Calculated properties

According to r2SCAN meta-GGA, Hf$_{3}$Nb$_{2}$AlSn$_{3}$ in P6$_{3}$/mcm has a mean atomic volume of 19.8 Å3/atom. According to r2SCAN+rVV10, CaO(100) with a Dy(10$\bar{1}$1) overlayer (remark: this method failed a lab check: work of separation) has a work of separation of 1.16 J/m². At the r2SCAN meta-GGA level, Ti$_{4}$Mn$_{3}$Fe$_{5}$ in P$\bar{6}$m2 shows a bulk modulus K of 115 GPa. At the a learned potential, on a structure that it relaxed and DFT didn't level, LaCoSi in P4/nmm (partner: Cu(111)) shows a ML force field W$_{adh}$ for the interface with Cu(111) (MLFF-optimised structure, not re-optimised by DFT) of 1.87 J/m², a MLIP wetting ratio with Cu(111) (MLIP-relaxed structure, no DFT relaxation) of 0.52 and a ML-potential excess energy per unit area of the interface with Cu(111) (relaxed with the same potential only, not with DFT) of 0.50 J/m². According to r2SCAN meta-GGA, the (121) surface of ErOsIr in Imma has a WF of 3.99 eV. Experiment gives the interface of GaSb with AlSb a conduction band offset of 0.5 eV (AlSb's edge is the higher, superlattice) and a valence band offset of 0.4 eV (GaSb's edge is the higher, 300 K). At the HSE06 + SOC level, a GaSb/AlSb heterostructure grown on AlSb(001) shows a conduction band offset of AlSb with respect to GaSb of 0.564 eV, a valence band offset of GaSb with respect to AlSb of 0.513 eV, a calculated E$_{g}$(GaSb) of 0.466 eV and a calculated E$_{g}$(AlSb) of 1.54 eV. At the r2SCAN+rVV10 level, Ni$_{3}$Sn$_{4}$(001) with a CuAl(001) overlayer shows a work of separation of 2.97 J/m², a minimum interfacial distance of 2.47 angstrom and a work function of CuAl minus that of Ni$_{3}$Sn$_{4}$ of 0.0752 eV. According to r2SCAN+rVV10, MnO$_{2}$(100) with a t-ZrO$_{2}$(100) overlayer has a work of separation of 0.802 J/m², a minimum interfacial distance of 2.25 angstrom and an interface dipole of -1.30 eV. Measurements on Fe3Si (Fm-3m) find a saturation moment per atom of 1.2 μB (saturation magnetization). At the r2SCAN meta-GGA level, gupeiite (triiron silicide) shows a net spin moment of 1.64 μ_B/atom. At the an estimate of the branch point (r2SCAN) level, HgZnSnO$_{4}$ in P4$_{1}$22 shows a branch-point energy relative to the valence band maximum of 2.32 eV. At the r2SCAN meta-GGA level, the interface between amorphous Al$_{0.7}$Si$_{0.3}$O$_{0.66}$N$_{0.66}$ and 4H-SiC (remark: a learned potential made the glass) shows a volumetric mass density of the gate dielectric of 2.74 g/cm³ and an optical permittivity of the dielectric of 3.16. At the r2SCAN+rVV10 level, FeCo(110) with a Pt(110) overlayer shows a work of separation of 4.94 J/m², a minimum interfacial distance of 2.48 angstrom and a work function of Pt minus that of FeCo of 0.404 eV. According to r2SCAN+rVV10 with HSE06 band edges, a KBr(110)/GaP(110) stack has a valence band offset of KBr with respect to GaP of -2.93 eV and a conduction band offset of KBr with respect to GaP of 0.374 eV. According to r2SCAN+rVV10 with HSE06 band edges, a KBr(100)/InSb(100) stack has a valence band offset of KBr with respect to InSb of -3.28 eV and a conduction band offset of KBr with respect to InSb of 2.02 eV. According to r2SCAN+rVV10, zinc-blende BN(110) with a ZrTe(10$\bar{1}$1) overlayer (remark: this method failed a lab check: work of separation) has a work of separation of 1.90 J/m². According to r2SCAN+rVV10 with HSE06 band edges, a MgF$_{2}$(100)/XeF$_{2}$(110) stack has a valence band offset of MgF$_{2}$ with respect to XeF$_{2}$ of -2.02 eV and a conduction band offset of MgF$_{2}$ with respect to XeF$_{2}$ of 3.73 eV.